Simulation summary

SrCu₂Te₂ (space group P3̄m1); r2SCAN+rVV10; calculated least direct gap 1.20 eV
Li₆NI₃ (space group Fm3̄m); hybrid DFT (HSE06); calculated least direct gap 3.68 eV; calculated band gap with spin-orbit coupling 3.52 eV
Ca₂ZnO₃ (space group Cmc2₁); hybrid DFT (HSE06); calculated least direct gap 4.20 eV
Cd₄MnFe₄Al₆S₂₀ (space group I4̄2m); hybrid DFT (HSE06); calculated least direct gap 2.14 eV
Ba₂GaO₃ (space group P1̄); DFT (r2SCAN); calculated least direct gap 0.56 eV
Ga₂TeF₄ (space group Pc); r2SCAN+rVV10; calculated least direct gap 0.44 eV
AlTiTaO6 (space group P321); hybrid DFT (HSE06); calculated least direct gap 4.69 eV; calculated band gap with spin-orbit coupling 4.65 eV; density 6.47 g/cm³; energy above competing phases 17 meV/atom
Ca3IrO6 (space group P21/c); hybrid DFT (HSE06); calculated least direct gap 1.86 eV; density 5.31 g/cm³; energy above competing phases 16 meV/atom
Zn₃O₂(CO₃) (space group P2₁); r2SCAN+rVV10; calculated least direct gap 1.92 eV
ZnBeWMoN₄ (space group P3m1); hybrid DFT (HSE06); calculated least direct gap 2.01 eV
BaSe₃ (barium triselenide) (space group P4̄2₁m); hybrid DFT (HSE06); calculated least direct gap 1.99 eV [experiment: smallest direct gap = 1.7 eV (powder, optical absorption edge)]
Ga₂Te₃ (digallium tritelluride) (space group Imm2); r2SCAN+rVV10; calculated least direct gap 0.73 eV
La₂Nb₆W₃Te₃O₃₆ (space group P3̄m1); DFT (r2SCAN); calculated least direct gap 2.26 eV
BiCu₃O₄ (space group P2₁/c); r2SCAN+rVV10; calculated least direct gap 0.36 eV
CaVO₃ (space group P4mm); hybrid DFT (HSE06); calculated least direct gap 3.05 eV; density 3.77 g/cm³; energy above competing phases 59 meV/atom [experiment: CaVO3 (perovskite type, Pnma): density = 4.291 g/cm³ (X-ray cell volume)]
SrW2O7 (space group P1); DFT (r2SCAN); calculated least direct gap 2.62 eV
Th₃SbAs₃ (space group P4̄); hybrid DFT (HSE06); calculated least direct gap 0.49 eV; calculated band gap with spin-orbit coupling 0.16 eV
Fe₃Sc₅O₁₂ (space group P6̄m2); hybrid DFT (HSE06); calculated least direct gap 3.25 eV
MgPdV₂O₆ (space group Amm2); r2SCAN+U; calculated least direct gap 0.82 eV
MgZnO2 (space group Pmc21); hybrid DFT (HSE06); calculated least direct gap 3.86 eV [experiment: MgZnO2 (alloy, P63mc): band gap = 4.5 eV (film)]
CuMn₂AlTe₄ (space group I4̄2m); hybrid DFT (HSE06); calculated least direct gap 2.52 eV; calculated band gap with spin-orbit coupling 2.29 eV
perovskite barium zirconium sulfide (space group Pnma); HSEsol; calculated least direct gap 1.70 eV; calculated band gap with spin-orbit coupling 1.65 eV; density 4.44 g/cm³; energy above competing phases -25 meV/atom [experiment: band gap = 1.81 eV (distorted perovskite, ceramic, 300 K, photoluminescence), band gap = 1.78 eV (powder, diffuse reflectance)]
Mg₅SiP₂ (space group C2/c); DFT (r2SCAN); calculated least direct gap 1.03 eV
InAlS3 (space group P61); hybrid DFT (HSE06); calculated least direct gap 3.53 eV
LaNdMn₂As₂Te₂ (space group Pmm2); hybrid DFT (HSE06) (remark: 4f levels left out); calculated least direct gap 0.72 eV; calculated band gap with spin-orbit coupling 0.58 eV
Li₁₂Mo₆O₂₃(O₂) (space group P1), spin-restricted; r2SCAN+rVV10; calculated least direct gap 3.82 eV
Mg₁₁V₅O₁₆ (space group P4/mmm); r2SCAN+U; calculated least direct gap 2.14 eV
Rb₃AsTeS₃ (space group Pnma); hybrid DFT (HSE06); calculated least direct gap 2.72 eV; density 3.15 g/cm³; energy above competing phases 16 meV/atom
PAt₃O₄ (space group P2/c); r2SCAN+rVV10; calculated least direct gap 0.67 eV
CaMnTiN3 (space group Pnma); DFT (r2SCAN); calculated least direct gap 1.04 eV
Mg₃MoN₄ (space group P1̄); hybrid DFT (HSE06); calculated least direct gap 2.91 eV
Li3MnO4 (space group Pmn21); hybrid DFT (HSE06); calculated least direct gap 4.01 eV; density 2.80 g/cm³; energy above competing phases 45 meV/atom